Computed values

| compound | symmetry | case | method | remark | volume per atom [Å³/atom] | measured |
|---|---|---|---|---|---|---|
| Al2B2N3As | Amm2 | - | GGA-PBE | - | 13 | - |
| cesium aluminate | Fd-3m | - | DFT-LDA | - | 16 | volume = 16.60 Å³/atom (diffraction) |
| Bi2Fe4O9 | P21/c | - | PBE+U | - | 14 | Bi2Fe4O9 (Pbam): volume = 13.34 Å³/atom (diffraction) |
| ordered Al0.5Ga1.5O3 | Cm | (001)-plane biaxial strain: +1.5% | PET-MAD-S 1.6+D3(BJ) (machine-learned potential) | - | 10 | - |
| SnGe2Si3N8 | Pm | -1% axial strain in the [100] direction | SevenNet-0 (machine-learned potential) | - | 12 | - |
| hydrogen fluoride | Cmc2_1 | - | rev-vdW-DF2 | doubtful | 9 | - |
| ordered InP0.5As0.5 | R3m | (0001)-plane biaxial strain: +3% | PET-OMat-S (machine-learned potential) | - | 29 | - |
| MnCoB2 | P2_1/m | - | GGA-PBE | - | 8 | - |
| B1 silver fluoride | - | (110)-plane biaxial strain: +1% | AM05 | - | 15 | unstrained AgF (Fm-3m): volume = 14.89 Å³/atom (diffraction) |
| calcium fluoride | P4_2/mnm | (001)-plane biaxial strain: +3.6% | PW91 | - | 17 | unstrained CaF2 (Fm-3m): volume = 13.59 Å³/atom (298 K, diffraction) |
| NbW3O8 | Cmmm | +3% axial strain in the [001] direction | GGA-PBEsol | doubtful: the cells may differ in a second way, such as a distortion that only some of them made, so their differences needn't come from the stated change | 11 | - |
| MgZnO2 | P4/mmm | +1.5% biaxial strain in the (001) plane | rigid-ion Morse (force field) | - | 9 | - |
| Y2Sc2InN5 | R3m | -1.5% axial strain in the [0001] direction | GGA-PBEsol | - | 13 | - |
| WSTe | R3m | - | rev-vdW-DF2 | - | 22 | - |
| rorisite (CaFCl) | P4/nmm | (100)-plane biaxial strain: +2.4% | r2SCAN meta-GGA | - | 18 | unstrained CaFCl (P4/nmm): volume = 17.23 Å³/atom (diffraction) |
| aluminum tantalate | P-4m2 | at a pressure of 1.5 GPa | GGA-PBEsol | - | 10 | AlTaO4 (C2/m) at ambient pressure: volume = 11.73 Å³/atom (diffraction) |
| ordered Ge0.25Si0.75O2 | C2/m | - | PET-OMat-S (machine-learned potential) | - | 8 | - |
| zinc blende mercury selenide | F-43m | (001)-plane biaxial strain: +1.5% | GGA-PBEsol | - | 29 | unstrained HgSe (F-43m): volume = 28.15 Å³/atom (diffraction) |
| LaYGa2O6 | P4/mmm | at a pressure of 6 GPa | PET-OMat-S (machine-learned potential) | - | 11 | - |
| Ti2MoVSi4 | Pmm2 | +1.5% biaxial strain in the (010) plane | PET-OMAD-S (machine-learned potential) | - | 14 | - |
| Ta4CN3 | R-3m | at a pressure of 7.5 GPa | GGA-PBEsol | - | 10 | - |
| CdSbS2Br | C2/m | - | PET-OMAD-S (machine-learned potential) | - | 24 | volume = 24.56 Å³/atom (293 K, diffraction) |
| ordered Zr0.5Ti0.5O2 | P-4m2 | at a pressure of 2.5 GPa | PET-OMat-S (machine-learned potential) | - | 11 | - |
| cubic Laves phase Mg2La | - | - | r2SCAN meta-GGA | - | 28 | volume = 28.27 Å³/atom (diffraction) |